Relaxed structures from a DFT study of Se on S's site in Sb2S3 (Pnma)

They can include metastable forms and reference structures, such as a clean host or a free molecule. Learned potentials proposed many of the starting structures, and made any amorphous part.

A periodic cell (S35Sb24Se), relaxed in r2SCAN+rVV10:
60
Lattice="0 0 -11.2231 0 -11.4668 0 -11.522 0 0" pbc="T T T"
Sb -9.607 -6.887 -10.467
Sb -5.757 -6.892 -10.454
Sb -1.915 -6.887 -10.463
S -1.943 -1.45 -10.183
S -9.626 -1.447 -10.182
S -5.784 -1.446 -10.18
S -9.609 -9.157 -9.479
S -5.764 -9.152 -9.458
S -1.917 -9.156 -9.475
Sb -0.016 -2.558 -8.921
Sb -7.7 -2.541 -8.916
Sb -3.857 -2.545 -8.919
S -11.52 -6.212 -8.725
S -7.686 -6.23 -8.714
S -3.835 -6.232 -8.711
S -7.691 -0.531 -7.39
S -3.852 -0.534 -7.392
S -0.012 -0.55 -7.394
Sb -3.826 -8.255 -7.191
Sb -11.503 -8.245 -7.192
Sb -7.665 -8.247 -7.193
S -9.6 -3.464 -6.623
S -1.921 -3.468 -6.625
S -5.761 -3.448 -6.617
S -9.578 -7.153 -5.924
S -5.743 -7.165 -5.923
S -1.905 -7.162 -5.924
Sb -9.613 -1.194 -5.639
Sb -5.774 -1.179 -5.636
Sb -1.935 -1.194 -5.65
Sb -11.513 -4.578 -4.863
Sb -7.673 -4.575 -4.864
Sb -3.833 -4.574 -4.861
Se -0.022 -10.091 -4.628
S -7.689 -10.023 -4.561
S -3.878 -10.023 -4.566
S -7.685 -2.301 -3.885
S -3.846 -2.302 -3.883
S -0.002 -2.304 -3.89
Sb -9.565 -8.914 -3.264
Sb -5.782 -8.935 -3.292
Sb -1.997 -8.912 -3.274
S -9.593 -5.213 -3.109
S -5.755 -5.212 -3.105
S -1.914 -5.212 -3.107
S -9.595 -10.942 -1.757
S -5.764 -10.949 -1.76
S -1.938 -10.938 -1.762
Sb -9.587 -3.197 -1.592
Sb -5.747 -3.197 -1.585
Sb -1.905 -3.194 -1.59
S -7.679 -8.028 -0.997
S -3.848 -8.025 -0.995
S -0.003 -8.02 -1.012
S -11.501 -4.29 -0.326
S -7.663 -4.291 -0.32
S -3.819 -4.292 -0.321
Sb -7.687 -10.294 -0.003
Sb -3.844 -10.294 -0.011
Sb -0.003 -10.276 -0.007

A periodic cell (S35Sb24Se, charge +2), relaxed in r2SCAN+rVV10 with forces of up to 0.11 eV/Å left:
60
Lattice="0 0 -11.2231 0 -11.4668 0 -11.522 0 0" pbc="T T T"
Sb -11.517 -10.289 -11.155
Sb -9.624 -6.915 -10.567
Sb -1.878 -6.914 -10.567
Sb -5.751 -6.799 -10.403
S -5.794 -1.432 -10.085
S -1.884 -1.394 -10.062
S -9.705 -1.383 -10.015
S -5.76 -9.171 -9.708
S -9.563 -9.16 -9.528
S -1.949 -9.154 -9.526
Sb -0.03 -2.905 -9.353
S -11.512 -6.153 -8.868
S -7.623 -6.226 -8.774
S -3.887 -6.226 -8.776
Sb -7.726 -2.54 -8.83
Sb -3.843 -2.537 -8.848
Sb -11.501 -8.158 -7.28
S -7.703 -0.522 -7.293
S -3.853 -0.522 -7.302
Sb -7.661 -8.226 -7.176
Sb -3.814 -8.234 -7.187
S 0 -0.069 -6.815
S -5.765 -3.456 -6.552
S -9.621 -3.431 -6.519
S -1.903 -3.431 -6.53
S -9.554 -7.058 -6.033
S -1.934 -7.056 -6.041
S -5.73 -7.132 -5.916
Sb -5.777 -1.156 -5.661
Sb -9.529 -1.231 -5.42
Sb -2.028 -1.238 -5.432
Se -0.021 -10.102 -5.038
Sb -11.518 -4.564 -4.874
Sb -7.663 -4.606 -4.806
Sb -3.841 -4.607 -4.805
S -7.666 -9.969 -4.584
S -3.877 -9.963 -4.585
S -0.007 -2.34 -3.768
S -7.66 -2.36 -3.744
S -3.863 -2.361 -3.741
Sb -5.772 -8.863 -3.327
Sb -9.484 -9.011 -3.159
Sb -2.042 -9.024 -3.178
S -9.608 -5.241 -3.053
S -1.91 -5.242 -3.053
S -5.752 -5.226 -3.04
S -9.664 -11.06 -1.799
S -1.857 -11.062 -1.804
S -5.761 -10.966 -1.837
Sb -9.493 -3.166 -1.683
Sb -2.019 -3.16 -1.685
Sb -5.755 -3.194 -1.507
S -7.817 -8.136 -1.257
S -3.699 -8.133 -1.26
S -11.516 -8.039 -1.007
S -7.674 -4.265 -0.257
S -3.827 -4.256 -0.251
S -11.507 -4.246 -0.326
Sb -7.65 -10.349 -0.086
Sb -3.866 -10.349 -0.101

A periodic cell (S35Sb24Se, charge -2), relaxed in r2SCAN+rVV10:
60
Lattice="0 0 -11.2231 0 -11.4668 0 -11.522 0 0" pbc="T T T"
Sb -7.682 -10.463 -11.199
Sb -9.557 -6.918 -10.523
Sb -5.805 -6.923 -10.515
Sb -1.896 -6.816 -10.42
S -5.924 -1.301 -10.377
S -1.902 -1.239 -10.394
S -9.521 -1.309 -10.262
S -9.614 -9.154 -9.464
S -5.746 -9.159 -9.453
S -1.914 -9.123 -9.502
Sb -3.424 -2.79 -9.163
Sb -7.684 -2.486 -9.162
Sb -0.398 -2.763 -9.076
S -11.517 -6.203 -8.722
S -7.668 -6.247 -8.733
S -3.821 -6.222 -8.715
S -3.744 -0.663 -7.381
S -0.135 -0.687 -7.384
S -7.647 -0.554 -7.366
Sb -7.651 -8.26 -7.199
Sb -11.492 -8.249 -7.186
Sb -3.811 -8.246 -7.188
S -9.621 -3.558 -6.56
S -5.704 -3.552 -6.509
S -1.921 -3.573 -6.31
S -9.564 -7.134 -5.949
S -5.731 -7.137 -5.945
S -1.89 -7.135 -5.922
Sb -9.612 -1.271 -5.705
Sb -5.728 -1.228 -5.729
Sb -1.944 -1.189 -5.639
Sb -11.494 -4.593 -4.757
Sb -7.669 -4.563 -4.765
Sb -3.876 -4.589 -4.742
Se -0.001 -10.056 -4.623
S -7.676 -9.977 -4.559
S -3.884 -9.952 -4.549
S -7.691 -2.263 -3.872
S -11.456 -2.333 -3.741
S -3.875 -2.348 -3.695
Sb -5.792 -8.862 -3.259
Sb -1.982 -8.85 -3.29
Sb -9.538 -8.879 -3.248
S -1.889 -5.261 -2.989
S -9.538 -5.201 -2.964
S -5.807 -5.197 -2.958
S -9.583 -10.928 -1.777
S -5.762 -10.908 -1.787
S -1.925 -10.877 -1.787
Sb -1.886 -3.13 -1.71
Sb -9.56 -3.11 -1.515
Sb -5.789 -3.076 -1.521
S -11.503 -7.982 -1.024
S -7.672 -8.019 -0.986
S -3.843 -7.988 -1.032
S -11.517 -4.228 -0.284
S -3.779 -4.204 -0.292
S -7.668 -4.273 -0.212
Sb -3.842 -10.247 -0.02
Sb 0 -10.235 -0.008

A periodic cell (S35Sb24Se, charge -3, atomic moments summing to 0.5 μB), relaxed in r2SCAN+rVV10 with forces of up to 0.11 eV/Å left:
60
Lattice="0 0 -11.2231 0 -11.4668 0 -11.522 0 0" pbc="T T T"
Sb -7.702 -10.437 -11.199
Sb -9.566 -6.921 -10.511
Sb -5.809 -6.931 -10.526
Sb -1.895 -6.815 -10.393
S -5.924 -1.308 -10.364
S -1.906 -1.239 -10.371
S -9.532 -1.321 -10.258
S -9.629 -9.161 -9.473
S -5.757 -9.162 -9.464
S -1.932 -9.135 -9.525
Sb -3.422 -2.836 -9.19
Sb -7.69 -2.489 -9.159
Sb -0.415 -2.818 -9.094
S -7.663 -6.256 -8.737
S -3.823 -6.223 -8.711
S -0.002 -6.217 -8.715
S -3.761 -0.662 -7.368
S -0.136 -0.707 -7.386
S -7.656 -0.556 -7.371
Sb -7.627 -8.26 -7.174
Sb -11.471 -8.258 -7.087
Sb -3.817 -8.221 -7.112
S -9.619 -3.555 -6.557
S -5.721 -3.547 -6.504
S -1.936 -3.574 -6.306
S -9.574 -7.122 -5.945
S -5.754 -7.116 -5.931
S -1.952 -7.106 -5.87
Sb -9.619 -1.252 -5.722
Sb -5.719 -1.23 -5.721
Sb -1.948 -1.187 -5.65
Sb -7.667 -4.549 -4.775
Se -11.476 -10.056 -4.66
Sb -11.486 -4.6 -4.747
Sb -3.858 -4.613 -4.717
S -7.661 -9.984 -4.587
S -3.888 -9.943 -4.551
S -7.685 -2.269 -3.839
S -11.462 -2.33 -3.733
S -3.874 -2.344 -3.673
Sb -9.54 -8.886 -3.299
Sb -5.811 -8.855 -3.269
Sb -2.021 -8.807 -3.323
S -9.553 -5.197 -2.96
S -1.9 -5.237 -2.98
S -5.804 -5.198 -2.94
S -9.59 -10.918 -1.792
S -5.789 -10.904 -1.796
S -1.941 -10.851 -1.811
Sb -1.889 -3.072 -1.72
Sb -9.564 -3.095 -1.511
Sb -5.794 -3.062 -1.536
S -3.859 -7.994 -1.065
S -11.502 -7.972 -1.04
S -7.674 -8.01 -0.984
S -3.767 -4.186 -0.295
S -0.012 -4.215 -0.295
S -7.678 -4.266 -0.223
Sb -3.857 -10.243 -0.034
Sb -0.024 -10.22 -0.025

A periodic cell (S35Sb24Se), relaxed in r2SCAN+rVV10:
60
Lattice="0 0 -11.2231 0 -11.4668 0 -11.522 0 0" pbc="T T T"
Sb -5.755 -6.9 -10.459
Sb -9.565 -6.865 -10.431
Sb -1.946 -6.859 -10.431
S -9.628 -1.44 -10.181
S -5.784 -1.444 -10.177
S -1.943 -1.439 -10.183
S -5.762 -9.167 -9.474
S -9.607 -9.15 -9.484
S -1.916 -9.149 -9.491
Sb -7.702 -2.539 -8.911
Sb -3.858 -2.537 -8.914
Sb -0.016 -2.535 -8.913
S -11.521 -6.227 -8.702
S -7.652 -6.232 -8.679
S -3.866 -6.232 -8.679
S -7.691 -0.527 -7.389
S -3.849 -0.528 -7.388
S -0.011 -0.527 -7.384
Sb -11.502 -8.264 -7.198
Sb -7.658 -8.273 -7.188
Sb -3.828 -8.269 -7.178
S -9.602 -3.443 -6.621
S -5.763 -3.447 -6.622
S -1.92 -3.444 -6.615
S -9.579 -7.185 -5.923
S -5.739 -7.187 -5.905
S -1.897 -7.18 -5.918
Sb -9.609 -1.176 -5.637
Sb -5.771 -1.173 -5.637
Sb -1.93 -1.176 -5.633
Sb -7.678 -4.568 -4.864
Sb -3.837 -4.566 -4.865
Sb -0.002 -4.567 -4.853
S -7.67 -10.06 -4.597
S -3.89 -10.061 -4.591
S -0.024 -10.035 -4.582
S -7.686 -2.299 -3.882
S -3.847 -2.297 -3.882
S -0.002 -2.295 -3.879
Sb -9.597 -8.96 -3.337
Sb -5.778 -8.954 -3.308
Sb -1.956 -8.952 -3.335
S -9.596 -5.218 -3.108
S -5.755 -5.208 -3.11
S -1.914 -5.21 -3.108
S -9.596 -10.964 -1.784
S -5.765 -10.958 -1.765
S -1.933 -10.959 -1.782
Sb -9.586 -3.2 -1.59
Sb -5.747 -3.194 -1.586
Sb -1.903 -3.19 -1.582
Se 0.001 -7.916 -1.117
S -7.683 -8.018 -1.006
S -3.843 -8.014 -1.009
S -11.505 -4.287 -0.315
S -7.661 -4.291 -0.318
S -3.818 -4.291 -0.321
Sb -7.683 -10.287 -0.028
Sb -3.834 -10.279 -0.023
Sb -0.003 -10.292 -0.044

A periodic cell (S35Sb24Se, charge +2), relaxed in r2SCAN+rVV10:
60
Lattice="0 0 -11.2231 0 -11.4668 0 -11.522 0 0" pbc="T T T"
Sb -7.873 -10.131 -11.031
Sb -0.514 -10.698 -10.901
Sb -5.723 -6.91 -10.558
Sb -1.921 -6.987 -10.26
Sb -9.496 -6.805 -10.347
S -5.764 -1.453 -10.191
S -1.881 -1.491 -10.231
S -9.604 -1.45 -10.225
S -5.796 -9.161 -9.457
S -2.025 -9.302 -9.359
S -9.578 -9.093 -9.342
Sb -11.475 -2.575 -8.903
Sb -7.688 -2.531 -8.919
Sb -3.901 -2.525 -8.836
S -3.721 -6.311 -8.68
S -7.627 -6.193 -8.666
S -0.06 -6.266 -8.614
S -11.506 -0.539 -7.431
S -7.666 -0.501 -7.424
S -3.793 -0.487 -7.401
Sb -7.588 -8.314 -7.311
Sb -0.066 -8.347 -7.168
Sb -3.833 -8.338 -7.017
S -9.572 -3.434 -6.686
S -5.688 -3.39 -6.723
S -1.887 -3.428 -6.644
S -9.582 -7.193 -6.022
S -5.712 -7.137 -5.949
S -1.898 -7.224 -5.82
Sb -9.558 -1.18 -5.682
Sb -5.731 -1.156 -5.66
Sb -1.886 -1.174 -5.639
Sb -11.496 -4.527 -4.919
Sb -7.643 -4.542 -4.862
Sb -3.804 -4.543 -4.891
S -7.713 -10.056 -4.607
S -11.496 -10.002 -4.594
S -3.868 -10.018 -4.508
S -11.49 -2.28 -3.908
S -7.627 -2.264 -3.942
S -3.816 -2.276 -3.91
Sb -9.546 -8.615 -3.783
Sb -5.796 -8.92 -3.275
Sb -1.885 -8.936 -3.25
S -9.531 -5.184 -3.167
S -1.88 -5.229 -3.173
S -5.73 -5.203 -3.144
S -5.931 -10.953 -1.798
S -2.031 -11.041 -1.731
S -9.961 -10.253 -1.56
Sb -9.55 -3.208 -1.564
Sb -5.682 -3.221 -1.57
Sb -1.862 -3.24 -1.633
Se -11.206 -8.427 -1.117
S -3.911 -8.096 -1.016
S -7.671 -7.89 -0.862
S -11.454 -4.362 -0.376
S -7.623 -4.319 -0.317
S -3.763 -4.336 -0.336
Sb -4.119 -10.401 -0.12

A periodic cell (S35Sb24Se, charge -2), relaxed in r2SCAN+rVV10 with forces of up to 0.11 eV/Å left:
60
Lattice="0 0 -11.2231 0 -11.4668 0 -11.522 0 0" pbc="T T T"
Sb -9.617 -6.91 -10.478
Sb -1.917 -6.91 -10.477
Sb -5.76 -6.849 -10.439
S -9.799 -1.299 -10.385
S -5.755 -1.239 -10.395
S -1.86 -1.317 -10.255
S -9.606 -9.175 -9.474
S -5.772 -9.15 -9.515
S -1.938 -9.164 -9.463
Sb -7.275 -2.763 -9.122
Sb -0.02 -2.49 -9.143
Sb -4.245 -2.714 -9.04
S -11.518 -6.248 -8.715
S -7.661 -6.247 -8.693
S -3.874 -6.238 -8.691
S -7.57 -0.68 -7.368
S -3.979 -0.668 -7.372
S -11.496 -0.563 -7.356
Sb -11.506 -8.289 -7.231
Sb -7.66 -8.288 -7.183
Sb -3.826 -8.286 -7.186
S -1.954 -3.551 -6.559
S -9.543 -3.563 -6.521
S -5.753 -3.572 -6.296
S -9.58 -7.185 -5.946
S -5.741 -7.169 -5.918
S -1.9 -7.182 -5.947
Sb -9.562 -1.255 -5.706
Sb -1.915 -1.272 -5.692
Sb -5.772 -1.19 -5.609
Sb -11.507 -4.582 -4.768
Sb -3.814 -4.598 -4.751
Sb -7.711 -4.6 -4.744
S -7.697 -10.011 -4.589
S -3.888 -10.025 -4.598
S -0.025 -10.002 -4.58
S -0.011 -2.276 -3.884
S -7.723 -2.354 -3.705
S -3.775 -2.348 -3.713
Sb -5.786 -8.9 -3.358
Sb -9.64 -8.894 -3.3
Sb -1.934 -8.926 -3.304
S -5.738 -5.27 -2.987
S -9.65 -5.208 -2.971
S -1.853 -5.208 -2.969
S -9.6 -10.95 -1.825
S -1.95 -10.983 -1.823
S -5.766 -10.898 -1.803
Sb -5.732 -3.149 -1.692
Sb -9.633 -3.099 -1.497
Sb -1.888 -3.124 -1.507
Se -0.01 -7.947 -1.126
S -7.691 -7.987 -1.033
S -3.837 -7.984 -1.018
S -7.634 -4.22 -0.28
S -3.837 -4.239 -0.275
S -11.509 -4.285 -0.198
Sb -0.014 -10.502 -0.044
Sb -7.698 -10.252 -0.045
Sb -3.856 -10.253 -0.037

A periodic cell (S35Sb24Se, charge +1, atomic moments summing to 0.7 μB), relaxed in r2SCAN+rVV10:
60
Lattice="0 0 -11.2231 0 -11.4668 0 -11.522 0 0" pbc="T T T"
Sb -5.757 -6.913 -10.462
Sb -9.561 -6.875 -10.42
Sb -1.951 -6.864 -10.426
S -9.621 -1.431 -10.175
S -5.779 -1.438 -10.171
S -1.938 -1.431 -10.177
S -9.608 -9.155 -9.473
S -5.76 -9.172 -9.468
S -1.913 -9.148 -9.482
Sb -7.697 -2.539 -8.913
Sb -3.853 -2.536 -8.914
Sb -0.013 -2.534 -8.917
S -11.519 -6.225 -8.697
S -7.652 -6.238 -8.679
S -3.868 -6.239 -8.679
S -7.688 -0.531 -7.391
S -3.845 -0.53 -7.389
S -0.007 -0.528 -7.388
Sb -11.508 -8.269 -7.192
Sb -7.664 -8.287 -7.179
Sb -3.831 -8.285 -7.173
S -5.763 -3.452 -6.627
S -1.922 -3.453 -6.622
S -9.601 -3.45 -6.625
S -9.581 -7.184 -5.924
S -5.744 -7.182 -5.914
S -1.907 -7.176 -5.92
Sb -9.607 -1.183 -5.639
Sb -5.769 -1.18 -5.639
Sb -1.927 -1.185 -5.64
Sb -7.679 -4.561 -4.862
Sb -3.841 -4.558 -4.861
Sb -0.001 -4.564 -4.855
S -7.67 -10.067 -4.596
S -3.883 -10.065 -4.587
S -0.018 -10.046 -4.583
S -7.684 -2.294 -3.875
S -3.846 -2.29 -3.874
S -0.002 -2.293 -3.874
Sb -9.597 -8.956 -3.347
Sb -5.773 -8.952 -3.322
Sb -1.942 -8.955 -3.341
S -9.599 -5.212 -3.108
S -5.759 -5.206 -3.109
S -1.918 -5.206 -3.107
S -9.594 -10.953 -1.782
S -1.933 -10.954 -1.78
S -5.767 -10.947 -1.762
Sb -9.592 -3.196 -1.592
Sb -5.749 -3.193 -1.59
Sb -1.907 -3.19 -1.587
Se 0 -7.896 -1.129
S -7.686 -8.009 -1.004
S -3.84 -8.008 -1.006
S -11.507 -4.282 -0.32
S -7.666 -4.293 -0.328
S -3.824 -4.294 -0.328
Sb -0.003 -10.286 -0.051
Sb -7.686 -10.283 -0.022
Sb -3.838 -10.278 -0.019

A periodic cell (S35Sb24Se, charge +4), relaxed in r2SCAN+rVV10 with forces of up to 0.13 eV/Å left:
60
Lattice="0 0 -11.2231 0 -11.4668 0 -11.522 0 0" pbc="T T T"
Sb -0.072 -10.729 -11.057
Sb -5.774 -6.996 -10.642
Sb -9.627 -6.865 -10.302
Sb -1.899 -6.874 -10.297
S -5.776 -1.407 -10.233
S -9.568 -1.464 -10.084
S -1.962 -1.446 -10.084
S -9.735 -9.224 -9.571
S -5.768 -9.154 -9.454
S -1.817 -9.222 -9.536
Sb -7.607 -2.608 -8.997
Sb -3.923 -2.581 -8.996
Sb -0.002 -2.598 -8.786
S -7.818 -6.292 -8.707
S -3.715 -6.291 -8.711
S -0.004 -6.254 -8.556
S -7.589 -0.66 -7.313
S -11.516 -0.551 -7.318
S -3.917 -0.642 -7.314
Sb -11.505 -8.396 -7.15
Sb -7.68 -8.37 -7.221
Sb -3.854 -8.385 -7.243
S -9.572 -3.478 -6.633
S -1.933 -3.481 -6.624
S -5.742 -3.611 -6.494
S -5.76 -7.211 -6.056
S -9.582 -7.279 -5.855
S -1.905 -7.298 -5.864
Sb -9.588 -1.204 -5.562
Sb -5.76 -1.21 -5.595
Sb -1.91 -1.197 -5.569
Sb -11.512 -4.43 -5.15
Sb -7.564 -4.619 -4.911
Sb -3.932 -4.622 -4.922
S -3.839 -10.053 -4.557
S -0.017 -10.08 -4.609
S -7.708 -10.091 -4.527
S -11.511 -2.283 -3.946
S -3.749 -2.453 -3.796
S -7.743 -2.437 -3.809
Sb -9.609 -8.873 -3.503
Sb -1.931 -8.832 -3.547
Sb -5.769 -8.952 -3.204
S -5.748 -5.279 -3.103
S -9.759 -5.19 -2.939
S -1.72 -5.198 -2.947
Se -11.495 -6.475 -2.403
S -5.767 -10.983 -1.77
S -9.766 -10.801 -1.654
S -1.814 -10.798 -1.661
Sb -5.735 -3.184 -1.639
Sb -1.854 -3.055 -1.363
Sb -9.612 -3.054 -1.348
S -7.663 -7.997 -0.994
S -3.889 -8.008 -0.998
S -7.672 -4.261 -0.286
S -3.784 -4.257 -0.29
S -11.492 -4.165 -0.084
Sb -7.766 -10.284 -0.027
Sb -3.858 -10.301 -0.039

A periodic cell (S35Sb24Se, charge +3, atomic moments summing to 0.5 μB), relaxed in r2SCAN+rVV10 with forces of up to 0.12 eV/Å left:
60
Lattice="0 0 -11.2231 0 -11.4668 0 -11.522 0 0" pbc="T T T"
Sb -5.762 -6.996 -10.629
Sb -9.613 -6.922 -10.256
Sb -1.9 -6.927 -10.243
S -5.78 -1.402 -10.231
S -9.57 -1.42 -10.107
S -1.971 -1.412 -10.099
S -5.762 -9.164 -9.472
S -9.624 -9.23 -9.437
S -1.916 -9.221 -9.401
Sb -7.631 -2.602 -9.014
Sb -3.909 -2.581 -9.005
Sb -0.005 -2.54 -8.833
S -7.775 -6.256 -8.706
S -3.739 -6.252 -8.696
S 0.001 -6.261 -8.527
S -7.599 -0.659 -7.316
S -3.92 -0.641 -7.317
S -11.52 -0.531 -7.311
Sb -7.662 -8.331 -7.205
Sb -3.839 -8.347 -7.227
Sb -11.501 -8.403 -7.134
S -9.576 -3.483 -6.628
S -1.939 -3.481 -6.631
S -5.749 -3.612 -6.487
S -5.756 -7.148 -5.999
S -9.576 -7.288 -5.843
S -1.9 -7.317 -5.842
Sb -9.6 -1.209 -5.569
Sb -5.769 -1.218 -5.594
Sb -1.917 -1.201 -5.58
Sb -11.517 -4.442 -5.155
Sb -7.564 -4.63 -4.908
Sb -3.935 -4.628 -4.927
S -7.675 -10.077 -4.56
S -0.016 -10.11 -4.588
S -3.881 -10.041 -4.59
S -11.518 -2.29 -3.952
S -3.756 -2.451 -3.798
S -7.743 -2.437 -3.804
Sb -9.593 -8.95 -3.452
Sb -1.952 -8.936 -3.466
Sb -5.769 -8.938 -3.227
S -5.747 -5.266 -3.095
S -9.764 -5.198 -2.948
S -1.729 -5.199 -2.948
Se -11.509 -6.495 -2.41
S -5.769 -10.968 -1.768
S -1.937 -10.953 -1.783
S -9.631 -10.935 -1.762
Sb -5.736 -3.166 -1.646
Sb -9.629 -3.061 -1.355
Sb -1.851 -3.052 -1.35
S -7.675 -8.002 -0.983
S -3.864 -8.017 -1.001
S -7.676 -4.248 -0.296
S -3.79 -4.244 -0.29
Sb -0.051 -10.432 -0.1
S -11.497 -4.178 -0.074
Sb -7.744 -10.287 -0.011
Sb -3.86 -10.306 -0.042

A periodic cell (S35Sb24Se, charge +6), relaxed in r2SCAN+rVV10:
60
Lattice="0 0 -11.2231 0 -11.4668 0 -11.522 0 0" pbc="T T T"
Sb -7.683 -10.337 -11.211
Sb -3.815 -10.315 -11.199
Sb -11.494 -10.814 -11.027
Sb -5.768 -7.034 -10.661
Sb -9.624 -6.973 -10.263
S -5.806 -1.452 -10.257
Sb -1.904 -6.953 -10.246
S -9.671 -1.628 -10.167
S -1.947 -1.558 -10.158
S -9.729 -9.304 -9.523
S -1.811 -9.273 -9.496
S -5.755 -9.172 -9.442
Sb -7.662 -2.764 -9.178
Sb -3.919 -2.706 -9.139
S -7.831 -6.313 -8.717
S -3.705 -6.274 -8.713
Sb -0.051 -2.634 -8.705
S -11.521 -6.273 -8.567
S -7.655 -0.707 -7.431
S -3.898 -0.663 -7.428
S -0.02 -0.555 -7.366
Sb -3.835 -8.341 -7.195
Sb -11.52 -8.377 -7.078
Sb -7.68 -8.35 -7.142
S -9.622 -3.488 -6.634
S -1.942 -3.467 -6.616
S -5.732 -3.601 -6.458
S -5.757 -7.171 -6.011
S -9.592 -7.254 -5.811
S -1.912 -7.272 -5.817
Sb -5.781 -1.09 -5.839
Sb -9.606 -1.172 -5.625
Sb -1.939 -1.141 -5.615
Sb -11.515 -4.452 -5.176
Sb -7.516 -4.608 -4.852
Sb -3.958 -4.566 -4.862
S -0.016 -10.135 -4.623
S -7.746 -10.041 -4.474
S -3.792 -10.035 -4.482
S -0.007 -2.303 -3.93
S -7.76 -2.386 -3.776
S -3.721 -2.379 -3.713
Sb -9.669 -8.903 -3.456
Sb -1.873 -8.889 -3.462
Sb -5.758 -8.941 -3.145
S -5.75 -5.219 -3.077
S -9.669 -5.229 -2.97
S -1.815 -5.256 -2.877
S -5.753 -10.989 -1.74
Se -0.003 -5.868 -1.726
Sb -9.441 -2.955 -1.724
Sb -2.037 -2.928 -1.654
S -9.719 -10.864 -1.645
S -1.778 -10.833 -1.631
Sb -5.74 -3.073 -1.587
S -7.66 -8.052 -0.984
S -3.856 -8.04 -0.987
S -7.662 -4.211 -0.376
S -3.816 -4.197 -0.352
S -11.417 -4.213 -0.278

A periodic cell (S35Sb24Se, charge +5, atomic moments summing to 0.7 μB), relaxed in r2SCAN+rVV10 with forces of up to 0.14 eV/Å left:
60
Lattice="0 0 -11.2231 0 -11.4668 0 -11.522 0 0" pbc="T T T"
Sb -0.047 -10.707 -11.052
Sb -5.77 -6.991 -10.656
Sb -9.64 -6.879 -10.305
Sb -1.893 -6.879 -10.302
S -5.776 -1.421 -10.252
S -9.567 -1.472 -10.107
S -1.968 -1.463 -10.12
S -9.724 -9.233 -9.557
S -1.81 -9.227 -9.543
S -5.77 -9.148 -9.464
Sb -7.604 -2.629 -9.019
Sb -3.928 -2.609 -9.02
Sb -11.521 -2.597 -8.783
S -7.832 -6.292 -8.721
S -3.704 -6.294 -8.72
S -0.007 -6.256 -8.564
S -7.596 -0.674 -7.345
S -3.91 -0.654 -7.348
S -0.003 -0.536 -7.344
Sb -7.679 -8.364 -7.233
Sb -3.864 -8.379 -7.246
Sb -11.511 -8.399 -7.149
S -9.582 -3.472 -6.645
S -1.936 -3.476 -6.639
S -5.75 -3.611 -6.506
S -5.762 -7.199 -6.063
S -9.591 -7.268 -5.862
S -1.913 -7.284 -5.869
Sb -9.589 -1.191 -5.586
Sb -5.757 -1.206 -5.629
Sb -1.922 -1.185 -5.595
Sb 0 -4.409 -5.166
Sb -7.564 -4.593 -4.921
Sb -3.942 -4.604 -4.924
S -0.013 -10.088 -4.626
S -7.712 -10.088 -4.515
S -3.832 -10.056 -4.538
S -11.517 -2.264 -3.961
S -7.734 -2.406 -3.828
S -3.764 -2.421 -3.813
Sb -1.913 -8.832 -3.566
Sb -9.615 -8.867 -3.528
Sb -5.765 -8.945 -3.199
S -5.751 -5.265 -3.121
S -9.766 -5.2 -2.94
S -1.72 -5.202 -2.934
Se -11.499 -6.413 -2.305
S -5.763 -10.979 -1.771
S -9.764 -10.769 -1.661
S -1.798 -10.758 -1.66
Sb -5.741 -3.17 -1.658
Sb -9.611 -3.028 -1.342
Sb -1.871 -3.029 -1.338
S -7.662 -7.994 -1.004
S -3.889 -8.004 -1.011
S -7.682 -4.264 -0.321
S -3.791 -4.261 -0.312
S -11.493 -4.145 -0.08
Sb -7.739 -10.287 -0.042
Sb -3.836 -10.293 -0.043

A periodic cell (S35Sb24Se), relaxed in r2SCAN+rVV10:
60
Lattice="0 0 -11.2231 0 -11.4668 0 -11.522 0 0" pbc="T T T"
Sb -9.572 -6.896 -10.494
Sb -5.755 -6.911 -10.47
Sb -1.941 -6.892 -10.497
S -9.62 -1.439 -10.177
S -5.784 -1.444 -10.175
S -1.948 -1.437 -10.176
S -9.604 -9.153 -9.484
S -5.758 -9.176 -9.481
S -1.921 -9.156 -9.496
Sb -7.7 -2.541 -8.91
Sb -3.858 -2.541 -8.912
Sb -0.016 -2.525 -8.906
S -7.668 -6.248 -8.722
S -3.842 -6.248 -8.721
Se -0.003 -6.111 -8.652
S -7.69 -0.53 -7.385
S -3.852 -0.53 -7.384
S -0.01 -0.518 -7.377
Sb -7.659 -8.273 -7.202
Sb -3.824 -8.27 -7.193
Sb -11.499 -8.291 -7.124
S -9.604 -3.441 -6.617
S -5.762 -3.445 -6.612
S -1.918 -3.443 -6.614
S -9.563 -7.194 -5.896
S -5.738 -7.183 -5.929
S -1.91 -7.195 -5.889
Sb -9.609 -1.174 -5.631
Sb -5.77 -1.173 -5.632
Sb -1.933 -1.174 -5.631
Sb -11.519 -4.568 -4.852
Sb -7.675 -4.566 -4.861
Sb -3.837 -4.567 -4.858
S -7.703 -10.049 -4.572
S -3.86 -10.049 -4.567
S -0.02 -10.026 -4.565
S -7.684 -2.297 -3.879
S -3.847 -2.297 -3.88
S -0.003 -2.295 -3.876
Sb -5.779 -8.966 -3.297
Sb -9.608 -8.949 -3.295
Sb -1.947 -8.944 -3.295
S -9.595 -5.206 -3.104
S -5.755 -5.212 -3.107
S -1.915 -5.202 -3.102
S -9.608 -10.968 -1.77
S -5.769 -10.979 -1.771
S -1.917 -10.965 -1.769
Sb -9.584 -3.187 -1.588
Sb -5.746 -3.197 -1.584
Sb -1.905 -3.182 -1.583
S -11.519 -8.025 -1.018
S -7.67 -8.047 -1.025
S -3.857 -8.05 -1.035
S -11.503 -4.275 -0.322
S -7.662 -4.293 -0.32
S -3.818 -4.288 -0.317
Sb -7.686 -10.309 -0.025
Sb -3.838 -10.303 -0.021
Sb -0.004 -10.284 -0.015
